DFT results

Formula & Space group & Case & Theory & Volume [A^3/atom] & measured \\
\hline
NiPdSi & F-43m, #216 & - & PBE & 14.2 & - \\
MnFeGaAs & P21 & +0.75% biaxial strain in the (010) plane & PBEsol & 12.7 & - \\
ordered GaAs$_{0.875}$P$_{0.125}$ & P3m1, #156 & -1.6% isotropic strain within the (0001) plane & PBEsol & 21.7 & - \\
C$_{5}$Ta$_{4}$Zr & R-3m, #166 & at 5 GPa & MACE-MPA-0 (machine-learned potential) & 11.3 & - \\
MgCdTe2 & P3m1 & - & PET-MAD-S 1.6 (machine-learned potential) & 34.5 & - \\
monoclinic CoSb2 & P21/c & - & MACE-MPA-0 (machine-learned potential) & 20.5 & - \\
NiSi$_{4}$Ti & R-3m, #166 & - & PBE & 14.8 & - \\
ordered AlP$_{0.8}$As$_{0.2}$ & I-4, #82 & - & PET-OMAD-S (machine-learned potential) & 20.9 & - \\
FeLa$_{2}$O$_{6}$Ti & P4/mmm, #123 & - & PBEsol & 11.4 & - \\
rock-salt YS & Fm-3m & - & r2SCAN & 21.0 & volume 20.65 Å³/atom (diffraction) \\
CuFePt2F12 & P-1 & - & PBE & 13.8 & - \\
S$_{4}$Se$_{2}$Sn$_{2}$Ti & P3m1, #156 & - & r2SCAN+D3(BJ) & 22.8 & - \\
ordered ZnS$_{0.6}$Se$_{0.4}$ & R3m, #160 & - & LDA & 19.9 & - \\
CoIr & P-3m1, #164 & - & MACE-MPA-0 (machine-learned potential) & 13.1 & - \\
Ge$_{7}$Sn$_{5}$ & C2, #5 & +1.5% isotropic strain within the (010) plane & MACE-MPA-0 (machine-learned potential) & 26.1 & - \\
SSe$_{3}$TaW & P3m1, #156 & +1.5% isotropic strain within the (0001) plane & optB88-vdW & 21.8 & - \\